Calculated properties

With HSE, we obtain for Ta2Ru (P4/mmm) a mean density of states in a window of roughly ±0.2 eV centred on EF of 0.517 states/eV per atom. With r²SCAN, we obtain for LiBiOSe (P4/nmm) (biaxial ε∥ = -2.25%, (001) plane) a static dielectric constant κ of 54.7. Calculations on In2GaP3 (I-4m2) (biaxial ε∥ = -1.5%, (001) plane) with mBEEF yield a calculated lowest direct band-gap energy E_dir of 1.364 eV. With GGA-PBEsol, we obtain for W3S8O (Cmmm) a calculated band gap of 0.00 eV. Calculations on HfNb2Pt (P42/mmc) with PET-OMat-S (machine-learned potential) yield a Voigt–Reuss–Hill shear modulus of 71.11 GPa, a Young's modulus (Voigt–Reuss–Hill average) of 188.0 GPa, an elastic stiffness c11 of 311.8 GPa, an elastic stiffness c12 of 130.8 GPa, an elastic stiffness c13 of 95.46 GPa and an elastic stiffness c33 of 318.1 GPa. Calculations on InGa2Sb3 (I-4m2) with PET-MAD-S 1.6+D3(BJ) (machine-learned potential) yield a Voigt–Reuss–Hill shear modulus of 25.45 GPa, a Young's modulus (Voigt–Reuss–Hill average) of 64.79 GPa, an elastic stiffness c11 of 86.14 GPa, an elastic stiffness c12 of 19.51 GPa, an elastic stiffness c13 of 36.68 GPa and an elastic stiffness c33 of 70.38 GPa. Calculations on NaCa2AlS4 (I-42m) with GGA-PBEsol yield a lowest optical-branch frequency at the BZ center (negative for an imaginary mode) of 82.99 cm⁻¹, an average high-frequency dielectric constant of 4.213, a direction-averaged n(0) of 2.053 and a birefringence (ne − no) of -0.039. Calculations on B4PAs2Sb (R3m) with HLE17 yield a CBM effective mass of 0.34 m_0. Calculations on VMoSi4 (C2/m) with HSE (remark: without LO-TO splitting) yield a top zone-centre optical mode of 434 cm⁻¹. Calculations on RbCuCl2 (P4/nmm) with HSE yield a calculated band gap of 3.18 eV. With GGA-PBEsol, we obtain for NbWO4 (Cmmm) a lowest optical-branch frequency at the BZ center (negative for an imaginary mode) of 127.3 cm⁻¹. With HSE, we obtain for CrAlH6 (R-3) a magnetic moment of 0.38 μ_B/atom. Calculations on HfCu4Zn (F-43m) with r²SCAN (remark: doubtful) yield an electron-phonon coupling strength λ of 0.105 and a 300 K electron mean free path of 24.68 nm. Calculations on PtSiP2 (P-4m2) with revTPSS yield a ΔEf of -0.23 eV per atom. With GGA-PBEsol, we obtain for BaCaBeN2 (Cmcm) (remark: doubtful: the cell and its end members may not have kept one structure) a mixing energy relative to Ba2BeN2 and Ca2BeN2 in the I4/mmm structure of 77.12 meV per atom. With SCAN+rVV10, we obtain for rhombohedral BiFeO3 (R3c) (-1% biaxial strain in the (0001) plane) a V/N of 12.1 Å³ per atom. Experiment gives unstrained BiFeO3 (R3c) a volume of 12.46 Å³/atom (298 K, diffraction).